- MoSSe in P-6m2, +2.4% (0001) biaxial strain: PET-OMAD-S+D3(BJ) (machine-learned potential) cell volume per atom 18.0 Å³ per atom
- TaN in I4₁md, -2% (001) biaxial strain: GGA-PBEsol ΔE vs. the undeformed cell 24.44 meV per atom, mean biaxial stress (tension positive) -19.01 GPa
- Ti₄CdSnC₂ in P-6m2, -1.2% (0001) biaxial strain: LDA lattice parameter a 3.041 Å, lattice constant c 13.86 Å, theoretical density 6.683 g/cc, mean NN distance 2.292 Å, smallest first-neighbour distance of tin 2.897 Å, longest Sn–X distance (X = first-shell neighbor) 3.041 Å
- cubic PbZrO₃ in Pm-3m, Pmmm prior to relaxation: GGA-PBEsol (remark: doubtful: it includes the strain energy of another functional's geometry) formation energy from the elements -2.50 eV per atom
- MgNb₂O₆ in P4₂/mnm, -1.5% (001) biaxial strain: GGA-PBE calculated bandgap 2.33 eV; vs measured: unstrained MgNb2O6 (Pbcn): optical gap = 4.2 eV (single crystal, 15 K, optical absorption edge)
- Sr₃Te₂O₉ in R-3c: HSE06@PBE calculated E_g^dir 4.149 eV
- SnGeTi₂O₈ in P3, pressure: 1.5 GPa: r²SCAN relative volume change -9.585 %
- LaAlTa2O8 in C2, +2% biaxial strain in the (100) plane: GGA-PBE (remark: doubtful) hole effective mass (harmonic mean over directions) 3.047 m_0
- LaLuO₃ in P3m1: HSE06@PBE calculated bandgap 5.86 eV; vs measured: LaLuO3 (perovskite, Pnma): optical gap = 5.6 eV
- Ni₂InSb in Pmn2₁, -0.75% strain applied along the [010] axis: GGA-PBE near-Fermi-level density of states (DOS, window half-width ≈ 0.2 eV) 0.373 states/eV per atom
- HfTaO₄ in P2₁/c: TPSS (remark: doubtful: it includes the strain energy of another functional's geometry) formation energy from the elements -3.00 eV per atom
- ordered W₀.₅Mo₀.₅O₃ in P2₁/m: GGA-PBE (remark: doubtful: it includes the strain energy of another functional's geometry) formation energy from the elements -1.98 eV per atom
- Fe₃Li in Pm-3m: GGA-PBEsol (remark: without LO-TO splitting) top zone-centre optical mode 553 cm-1
- orthorhombic GeS in Pnma, +3.6% biaxial strain in the (100) plane, other dimensions held: GW (G0W0@PBE) calculated E_g^dir 1.972 eV; vs measured: unstrained GeS (Pnma): smallest direct gap = 1.7 eV (single crystal, 20 K, photoreflectance)
- MoSeTe in P6₃mc, +1.6% (0001) biaxial strain: PET-OMat-S+D3(BJ) (machine-learned potential) cell volume per atom 22.3 Å³ per atom
- Hf₃SnO₈ in P-4m2, pressure: 12 GPa: GW (G0W0@PBE) calculated E_g^dir 4.171 eV
- HfSeTe, 2D sheet, both in-plane lattice constants changed by +3%: r²SCAN ΔE vs. the undeformed cell 17.54 meV per atom, mean normal membrane stress (tension positive) 2.115 N/m
- WMoS₂Se₂ in P-6m2, +1% (0001) biaxial strain: PBE+D3(BJ) lattice parameter a 3.243 Å, lattice constant c 12.41 Å, theoretical density 7.373 g/cc, mean NN distance 2.474 Å, smallest first-neighbour distance of sulfur 2.427 Å, longest S–X distance (X = first-shell neighbor) 2.427 Å
- ordered Sn₀.₅Ge₀.₅O₂ in P-42₁m: GGA-PBEsol (remark: without LO-TO splitting) top zone-centre optical mode 781 cm-1
- YTi3N4 in Pm-3m: rSCAN near-Fermi-level density of states (DOS, window half-width ≈ 0.2 eV) 0.430 states/eV per atom
- Co2HfGa2 in I4/mmm: GGA-PBEsol near-Fermi-level density of states (DOS, window half-width ≈ 0.2 eV) 0.528 states/eV per atom
- La2PtAu in Amm2: GGA-PBEsol lattice parameter a 4.600 Å, lattice constant b 3.945 Å, lattice constant c 11.20 Å, theoretical density 10.95 g/cc, mean NN distance 3.045 Å, smallest first-neighbour distance of platinum 3.033 Å
- Pb₂FeTaO₆ in Pmm2, +2% (010) biaxial strain: GGA-PBE (remark: not the ground state) calculated bandgap 0.00 eV
- TiO₂ in P4₂/nmc, with the lattice vectors of HfO₂: GGA-PBE mean NN distance 1.955 Å, mean distance between the titanium site and the 4 closest atoms 1.955 Å
- ZrSSe, 2D sheet: LDA calculated E_g^dir 1.147 eV
- In₂Al₂P₃As in Pmm2, with the lattice vectors of In₂Ga₂P₃As: WC calculated E_g^dir 1.349 eV
- TiNiSi₂ in P4/mmm: LDA (remark: without LO-TO splitting) top zone-centre optical mode 426 cm-1
- α-cristobalite-like CO2 in P41212, -1.2% biaxial strain in the (001) plane: GGA-PBEsol out-of-plane strain ε_⊥ for the (001) orientation 0.716 %
- PdSi in Fm-3m, at 1.5 GPa: r²SCAN (remark: doubtful: it includes the strain energy of another functional's geometry) ΔH relative to Pnma 496.8 meV per atom
- Mn2PtNi5 in Pmmm: SCAN near-Fermi-level density of states (DOS, window half-width ≈ 0.2 eV) 0.500 states/eV per atom, spin polarization P close to the Fermi level -3.93 %, largest on-site spin moment 3.634 Bohr magnetons
- CaCdF₄ in P4/mmm, +1.6% biaxial strain parallel to (100), zero out-of-plane strain: PET-OMAD-S+D3(BJ) (machine-learned potential) ΔE vs. the undeformed cell 4.519 meV per atom, mean biaxial stress (tension positive) 3.355 GPa
- La₂ScAlO₆ in P4/mmm, pressure: 5 GPa: GGA-PBE relative volume change -2.724 %